optB86b-vdW run on hexagonal-diamond Ge (space group P63/mmc), -1.6% biaxial strain in the (10-10) plane (remark: doubtful: the k-mesh, or the interpolation on it, may be too coarse) finished: lowest optical phonon frequency at Γ (imaginary shown as negative) = 41.97 cm⁻¹
GGA-PBEsol run on zinc blende ZnS (space group F-43m), +2% biaxial strain in the (001) plane finished: volume per atom = 19.7 Å³/atom; vs experimental value: unstrained ZnS (F-43m): volume = 19.84 Å³/atom (diffraction)
HSEsol run on W2Se3Te (space group P21/m) finished: calculated bandgap energy = 1.13 eV
GGA-PBE run on CoNiRh4S8 (cobalt nickel rhodium sulfide) (space group F-43m, No. 216) finished: enthalpy of formation = -0.46 eV atom⁻¹
PBE+D3(BJ) run on gallium selenide (space group Fm-3m, No. 225) finished: electronic density of states near the Fermi level (within about 0.2 eV) = 0.405 states/eV per atom, Fermi-surface average of vF = 9.994 10⁵ m/s
GGA-PBE run on W4N3 (tungsten nitride) (space group I4/mmm, No. 139), at 4 gigapascals finished: electronic density of states near the Fermi level (within about 0.2 eV) = 0.687 states/eV per atom
GGA-PBE run on CoNi3B2 (space group Fmm2), +1.5% biaxial strain in the (001) plane finished: largest B–ligand distance in the first coordination shell = 2.164 angstrom, out-of-plane strain normal to (001) = -1.095 %
GGA-PBE run on tetragonal BaNi2As2 (space group I4/mmm, No. 139), at 6 gigapascals finished: volume per atom = 18.9 Å³/atom
GGA-PBE run on TiFeO3 (titanium iron oxide) (space group Cmcm, No. 63) (remark: doubtful: it includes the strain energy of another functional's geometry) finished: enthalpy of formation = -2.19 eV atom⁻¹; vs experimental value: TiFeO3 (ilmenite, R-3): formation enthalpy = -1233.3 kJ/mol (298 K)
PBE+D3(BJ) run on WMoS4 (tungsten molybdenum sulfide) (space group P-6m2, No. 187) finished: volume per atom = 17.4 Å³/atom
MACE-MPA-0 (machine-learned potential) run on B20 manganese monosilicide (space group P2_13, No. 198), uniaxial strain ε = -0.8% along [111] finished: volume per atom = 11.7 Å³/atom; vs experimental value: unstrained MnSi (P213): volume = 11.82 Å³/atom (diffraction)
GGA-PBE run on Mg2ZnO3 (magnesium zinc oxide) (space group P-3m1, No. 164), (0001)-plane biaxial strain: -1.2% finished: electron effective mass = 0.33 m₀